Calculated properties

crystal & space group & theory & atomic volume [Å³ per atom] & expt. \\
\hline
MoAl & P4/nmm, No. 129 & r2SCAN & 15.2 & - \\
Sc$_{5}$ZrIn$_{4}$ & P4/mmm, No. 123 & r2SCAN & 22.6 & - \\
Ti$_{5}$Co$_{2}$ & C2/c, No. 15 & r2SCAN & 15.2 & - \\
Sr$_{2}$MnReN$_{4}$ & Pmmn, No. 59 & r2SCAN & 15.8 & - \\
Tl$_{3}$In(AsO$_{4}$)$_{2}$ & C2/m, No. 12 & r2SCAN & 16.3 & - \\
TiSnS$_{2}$ & R$\bar{3}$m, No. 166 & r2SCAN & 21.2 & - \\
K$_{4}$Ce$_{3}$DyS$_{8}$ & R$\bar{3}$m, No. 166 & r2SCAN+rVV10 & 27.3 & - \\
Mn$_{2}$Pd$_{9}$In & P4/mmm, No. 123 & r2SCAN & 15.2 & - \\
Bi2TeSCl2 & P3m1 & r2SCAN+rVV10 & 30.5 & - \\
Ba2ErCu3O6 & P4/mmm & r2SCAN+U & 14.6 & - \\
NiPt2Zn8 & Immm & r2SCAN & 14.1 & - \\
Y$_{2}$FeSi & Amm2, No. 38 & r2SCAN & 22.3 & - \\
CeMgI$_{6}$ & P$\bar{3}$1m, No. 162 & r2SCAN+rVV10 & 41.2 & - \\
LaNbIr2Al & I-4m2 & r2SCAN & 20.0 & - \\
Sb$_{2}$OS$_{2}$ & P4/nmm, No. 129 & r2SCAN+rVV10 & 19.9 & Sb2OS2 (P-1): volume 21.36 Å³/atom (diffraction) \\
ordered Ba$_{0.625}$Sr$_{0.125}$Ca$_{0.25}$ & Cmcm, No. 63 & r2SCAN & 60.5 & - \\
Gd$_{3}$UO$_{4}$Cl$_{4}$ & Pmm2, No. 25 & r2SCAN+U & 17.9 & - \\
MgNi$_{2}$PdN & P4/mmm, No. 123 & r2SCAN & 11.6 & - \\
C$_{8}$H$_{7}$O$_{2}$RbTe & P2$_{1}$/c, No. 14 & r2SCAN+rVV10 & 12.6 & - \\
SrSn2Sb2 & R-3m & r2SCAN+rVV10 & 32.1 & - \\
Zr4Ni3Cu & Pmm2 & r2SCAN & 16.8 & - \\
Y$_{3}$NiHg$_{2}$In$_{3}$ & P$\bar{6}$2m, No. 189 & r2SCAN & 22.9 & - \\
Mg$_{4}$CoSn & Immm, No. 71 & r2SCAN & 20.6 & - \\
NaScSe2O6 & Pnma & r2SCAN & 14.3 & volume 14.24 Å³/atom (298 K, diffraction) \\